Computed values

[AM05] Au6Si2O7 [P2/c]: calculated band gap Eg = 0.00 eV
[DD-PBE0] Y2O2Te [#139], +1% isotropic strain within the (110) plane: calculated minimum direct band gap = 3.125 eV
[r2SCAN+D3(BJ)] CS14 [#166], +1.5% isotropic strain within the (0001) plane: calculated minimum direct band gap = 2.745 eV
[r2SCAN] Zn3MgS3Te [#160]: atomic volume = 22.5 Å^3/atom
[r2SCAN+D3(BJ)] C3H6N8O6 [#2], pressure: 1 GPa: lowest optical phonon frequency at Γ (imaginary shown as negative) = 40.70 cm-1
[MACE-MPA-0 (machine-learned potential)] yttrium nickel silicide (YNi3Si2) [#191] (remark: without LO-TO splitting): highest Γ-point phonon frequency = 356 cm-1
[r2SCAN] Nb3Ru4Pt [I4/mmm] (remark: doubtful: it includes the strain energy of another functional's geometry): E_form = -0.27 eV atom⁻¹
[PBEsol] Ni2Co2Ti3ZrGe4 [#6], pressure: 3 GPa: atomic volume = 13.6 Å^3/atom
[SevenNet-l3i5 (machine-learned potential)] CdGeTeO6 [P312]: lowest optical phonon frequency at Γ (imaginary shown as negative) = 111.4 cm-1
[PET-OMat-S (machine-learned potential)] Ba2SbGeAs [#11]: lowest optical phonon frequency at Γ (imaginary shown as negative) = 39.17 cm-1
[r2SCAN] CsCl-type SnTe, pressure: 2 GPa: atomic volume = 28.1 Å^3/atom; vs expt.: SnTe (Fm-3m) at ambient pressure: volume = 31.45 Å³/atom (diffraction)
[MS-PBEl] A15 SnNb3, +0.8% uniaxial deformation along [001]: N(E) within ~0.2 eV of EF = 1.338 states/eV per atom
[LDA] CoPt2Pd intermetallic [#123], up-up-down-down antiferromagnetic order: calculated band gap Eg = 0.00 eV
[SevenNet-0 (machine-learned potential)] VPd3 intermetallic [#194]: E_form = -0.25 eV atom⁻¹
[r2SCAN] CoRbO6Br [#149]: mass density = 4.119 g cm⁻³, average nearest-neighbour interatomic distance = 1.923 Å, lattice parameter a = 4.813 Å, lattice constant c = 6.435 Å, average of the 6 shortest interatomic distances from the Br site = 1.801 Å
[PBEsol] Pb3S2Te [C2/m], Immm order: energy relative to the C2/c ordering = 4.684 meV per atom
[MACE-MPA-0 (machine-learned potential)] MoB-type WB: atomic volume = 10.5 Å^3/atom; vs expt.: volume = 10.27 Å³/atom (diffraction)
[PBEsol] Al3CuAs2Te2 [#115]: lowest optical phonon frequency at Γ (imaginary shown as negative) = 48.17 cm-1
[HSE06+D3] C5H5NO3S [P21/c], at 6 GPa: lattice parameter a = 4.856 Å, b-axis length = 14.25 Å, lattice constant c = 7.531 Å, mass density = 2.173 g cm⁻³, average nearest-neighbour interatomic distance = 1.187 Å, shortest O nearest-neighbour distance = 1.434 Å; vs expt.: C5H5NO3S (P21/c): a = 5.428 Å (single crystal, 298 K, single-crystal X-ray diffraction, on the paper's own axes)
[r2SCAN] tetragonal TiCaO3 [#140]: atomic volume = 11.2 Å^3/atom; vs expt.: volume = 11.76 Å³/atom (298 K, diffraction)
[PBEsol+DMFT] vanadium molybdenum tantalum selenide (VMo2TaSe8) [#156], at the lattice parameters of VMo2TaS8: max. long-lived d moment (PM state) = 0.511 μB, max. instantaneous d moment = 1.858 μB, m*/m_band = 1.244
[PET-OMat-S (machine-learned potential)] NbAg4 intermetallic [#87]: G_Hill = 27.13 GPa, E_Hill = 75.27 GPa, single-crystal elastic constant C11 = 132.1 GPa, single-crystal elastic constant C12 = 90.12 GPa, single-crystal elastic constant C13 = 107.1 GPa, single-crystal elastic constant C33 = 133.7 GPa
[BLYP] Fe2Na2OSe2 [#139], +−+− spin arrangement: N(E) within ~0.4 eV of EF = 0.474 states/eV per atom, largest local spin magnetic moment μ_spin = 3.444 μB, relative energy ΔE (FM start = 0) = -8.297 meV per Fe atom; vs expt.: Fe2Na2OSe2 (I4/mmm): ordered moment = 3 μB (powder, for Fe, 57Fe Mössbauer hyperfine field extrapolated to 0 K)
[LDA] americium arsenide (AmAs) [#166] (remark: not the ground state): calculated band gap Eg = 0.00 eV